r2SCAN meta-GGA run on NiRhPd3 (Cm) finished: magnetic moment per atom = 0.68 Bohr magnetons per atom
GGA-PBEsol run on AlCo3Si5 (C2/c) finished: formation energy = -0.54 eV per atom
PBEsol+DMFT run on Al2Co2RhIrTi2 (P-4m2) finished: maximum dynamically screened moment of a d shell in the paramagnetic state = 0.675 Bohr magnetons, max. instantaneous d moment = 1.550 Bohr magnetons
vdW-DF3-opt1 run on Ba2HgAsSb (P21/m) (remark: doubtful: the gap is so narrow that the bands may be inverted) finished: hole effective mass m_h* harmonically averaged over directions = 0.075 mₑ
DSH run on Ta2Zn3O8 (#15), boron substituting for zinc (site 2 of 2), 1 in 6 finished: calculated max. energy gap near E_F = 3.950 eV, calculated HOMO-LUMO energy gap ΔE_HL = 2.180 eV, net spin magnetization integrated over the cell = 1 Bohr magnetons, maximum local spin moment = 0.403 Bohr magnetons [experiment: undoped Ta2Zn3O8 (C2/c): band gap = 4.5 eV (powder, UV-Vis diffuse reflectance)]
PET-OMAD-S (machine-learned potential) run on MoAlZrN3 (110) surface (I4mm), 8.6 Å thick film finished: specific surface energy = 1.17 J m⁻²
PET-MAD-S 1.6+D3(BJ) (machine-learned potential) run on Se2PtS6 (C2/m) finished: average volume per atom = 20.5 Å^3/atom
r2SCAN+SOC run on AuRh4La2As3 (P-4m2), neutral La antisite on the Rh site (La_Rh) (site 2 of 3), 30-atom supercell (remark: doubtful: the average over energy may be far from the value at the Fermi level itself, and can even change the other way) finished: electronic density of states near the Fermi level (within about 0.4 eV) = 0.490 states/eV per atom
DFT-LDA run on CdBeGe2P4 (I-4), Cu dopant on a Cd site (Cu_Cd), 1 of 5 replaced (remark: doubtful: it includes the strain energy of another functional's geometry) finished: substitution energy = 0.19 eV
PBEsol+DMFT run on AuCo3N (Pm-3m) finished: maximum dynamically screened moment of a d shell in the paramagnetic state = 0.914 Bohr magnetons, max. instantaneous d moment = 1.621 Bohr magnetons, ratio of the quasiparticle effective mass to the band mass = 2.990
GGA-PBEsol run on ZnNiIrNb (I-4m2), Li dopant on a Ni site (Li_Ni), 1 of 8 replaced finished: substitution energy = 0.52 eV
HSE06 hybrid DFT run on In5AlP4Sb2 (Pmm2), neutral In-on-P antisite (site 1 of 3), 24-atom cell (remark: doubtful) finished: net spin magnetization integrated over the cell = 0.000 Bohr magnetons
MACE-MPA-0 (machine-learned potential) run on Pd3CoLa2Ge4 (P4mm), Y dopant on a La site (Y_La) (18-fold site), 1 of 8 replaced finished: substitution energy = 0.17 eV
HISS run on Al2NP (Cm) finished: calculated electronic band gap = 1.25 eV
r2SCAN meta-GGA run on Ir5Al (Cmmm), Ag substituting for Ir (site 1 of 3), 1 in 30 finished: length of lattice vector a = 3.844 Å, cell length b = 11.63 Å, unit-cell edge length c = 3.814 Å, average distance from the dopant site to its 12 nearest neighbors = 2.772 Å, ΔV_atom/V_atom = 0.609 %
HSE06 hybrid DFT run on Ga7PAs4Sb2 (C2), neutral Sb vacancy (site 1 of 2), 28-atom cell finished: calculated max. energy gap near E_F = 0.389 eV, calculated HOMO-LUMO energy gap ΔE_HL = 0.000 eV